With rMS-RPBEl, we obtain for ordered In0.75Ga0.25P0.25As0.75 (space group P3m1) ((0001) in-plane biaxial strain of +1.5%) a calculated energy gap of 0.00 eV. With LDA, we obtain for L10 RhV (under uniaxial strain of -1% in the [100] direction) a calculated energy gap of 0.00 eV. With M06-2X, we obtain for Cs2Ca2AsSb (space group P4mm) (on the lattice of Cs2Sr2AsSb) a calculated energy gap of 3.44 eV. In the lab, HgS (F-43m) shows an optical gap of 0.54 eV (film, absorption edge from transmission and reflection). Calculations on beta-HgS (space group F-43m) with HSE06 yield a calculated energy gap of 0.41 eV. With TASK, we obtain for AgAlP2S5Se (space group P1) a calculated energy gap of 2.94 eV. With rev-vdW-DF2, we obtain for As2Te (space group P-3m1) (+1.5% [1-100] uniaxial strain, lateral dimensions fixed) a calculated energy gap of 0.00 eV. In experiments on CuNbO3 (monoclinic, C2/m), the band gap is 2.0 eV. With GW (G₀W₀@HSE06), we obtain for CuNbO3 (space group R-3) a calculated energy gap of 2.26 eV. Calculations on WSn2 (space group Fddd) with r2SCAN yield a calculated energy gap of 0.00 eV.